Within MEAM (force field), A15 V$_3$Pd (Pm$\bar{3}$n) (+0.5% axial strain in the [111] direction) is found to have a mean atomic volume of 14.3 A^3/atom. In the lab, unstrained V3Pd (Pm-3n) shows a volume of 14.07 Å³/atom (diffraction).
trigonal Ba$_3$SrRh$_2$O$_9$ (P$\bar{3}$m1) (under 1.5 GPa pressure) was studied in CHGNet 0.3.0 (machine-learned potential), where its mean atomic volume equals 16.1 A^3/atom.
Within DFT-r2SCAN, wurtzite CdS (P63mc) is found to have a mean atomic volume of 25.5 A^3/atom. In the lab, CdS (P63mc) shows a volume of 25.12 Å³/atom (diffraction).
tetragonal NbRu$_5$C$_4$ (P4/mmm) was studied in DFT-HSE06, where its mean atomic volume equals 10.6 A^3/atom.
triclinic ordered Hf$_{0.125}$Ti$_{0.875}$O$_2$ (P1) (-1% axial strain in the [001] direction) was studied in DFT-r2SCAN, where its mean atomic volume equals 11.0 A^3/atom.
Within SevenNet-l3i5 (machine-learned potential), hexagonal NiCN$_2$ (P6$_3$/mmc) is found to have a mean atomic volume of 9.8 A^3/atom. When NiCN2 (P63/mmc) is measured, the volume is 9.98 Å³/atom (293 K, diffraction).
Ga5N3P2 (R3m) was studied in DFT-PBEsol, where its mean atomic volume equals 14.6 A^3/atom.
tetragonal CoAu$_5$ (P4/mmm) (biaxial ε$_∥$ = -0.75%, (001) plane) was studied in MACE-MPA-0 (machine-learned potential), where its mean atomic volume equals 16.9 A^3/atom.
Within MACE-MPA-0 (machine-learned potential), orthorhombic Ti$_3$MoCo$_2$Si$_3$ (Amm2) (biaxial ε$_∥$ = +1%, (001) plane) is found to have a mean atomic volume of 13.8 A^3/atom.
cubic CrRh$_2$Sn (Fm$\bar{3}$m) was studied in MACE-MPA-0 (machine-learned potential), where its mean atomic volume equals 15.7 A^3/atom.
Within PET-MAD-S 1.6 (machine-learned potential), cubic BaSiBr$_6$ (Fm$\bar{3}$m) is found to have a mean atomic volume of 42.9 A^3/atom.
Within DFT-r2SCAN, Sc4SSe5 (C2/m) (+0.8% uniaxial strain along [100]) is found to have a mean atomic volume of 24.0 A^3/atom.
Within DFT-PBEsol, Y2AsSb (P3m1) (at 6 GPa) is found to have a mean atomic volume of 24.7 A^3/atom.
Within DFT-PBEsol, Ag2HgSiSe3Te (Cm) (+1.5% biaxial strain in the (010) plane) is found to have a mean atomic volume of 26.7 A^3/atom.
Within GFN1-xTB (tight binding), rhombohedral ordered GaP$_{0.5}$As$_{0.5}$ (R$\bar{3}$m) is found to have a mean atomic volume of 24.4 A^3/atom.
hexagonal HfTiAsSb (P6$_3$mc) was studied in DFT-r2SCAN, where its mean atomic volume equals 21.1 A^3/atom.
Within PET-OMat-S (machine-learned potential), tetragonal ordered In$_{0.8}$Ga$_{0.2}$P (I$\bar{4}$) is found to have a mean atomic volume of 25.2 A^3/atom.
Within DFT-r2SCAN, rhombohedral TaNb$_5$C$_6$ (R32) is found to have a mean atomic volume of 13.1 A^3/atom.
cubic NbV$_4$Ni (F$\bar{4}$3m) was studied in PET-OMat-S (machine-learned potential), where its mean atomic volume equals 14.2 A^3/atom.
monoclinic Zr$_2$NiGeSi (C2/m) (biaxial ε$_∥$ = -1.2%, (001) plane) was studied in DFT-PBEsol, where its mean atomic volume equals 15.8 A^3/atom.
Within MS0, monoclinic YAl$_2$BN$_4$ (P2/m) is found to have a mean atomic volume of 9.6 A^3/atom.
Within HSE12, PtNi6Cu (P4/mmm) (remark: doubtful) is found to have a mean atomic volume of 12.4 A^3/atom.
Within r2SCAN+rVV10, trigonal HfNbS$_4$ (P$\bar{3}$m1) is found to have a mean atomic volume of 20.9 A^3/atom.
LaAlO3 (Imma) was studied in PET-OMat-S (machine-learned potential), where its mean atomic volume equals 11.1 A^3/atom. In experiments on LaAlO3 (Pm-3m), the volume is 11.11 Å³/atom (diffraction).
scrutinyite (PbO$_2$) (-1.6% axial strain in the [100] direction) was studied in DFT-r2SCAN, where its mean atomic volume equals 13.8 A^3/atom. Experimentally, unstrained PbO2 (Pbcn) has a volume of 13.49 Å³/atom (diffraction).
NaRhS2 (R-3m) was studied in DFT-PBEsol, where its mean atomic volume equals 17.4 A^3/atom.
Within MACE-MPA-0 (machine-learned potential), tetragonal FePt$_6$Au (P4/mmm) is found to have a mean atomic volume of 15.5 A^3/atom.
Within DFT-HSE06, tetragonal Co$_4$NiAl$_5$ (P4/mmm) is found to have a mean atomic volume of 11.3 A^3/atom.
Within DFT-r2SCAN, rhombohedral Cd$_4$SnTe$_5$ (R$\bar{3}$m) is found to have a mean atomic volume of 28.8 A^3/atom.
DyFe3Al2 (P6/mmm) was studied in DFT-PBE, where its mean atomic volume equals 15.5 A^3/atom.
Ti3Sn (Pm-3m) (+0.8% biaxial strain in the (001) plane) was studied in HSE12s, where its mean atomic volume equals 17.9 A^3/atom.
BeCdSe2 (I-42d) was studied in PET-MAD-S 1.6 (machine-learned potential), where its mean atomic volume equals 22.1 A^3/atom.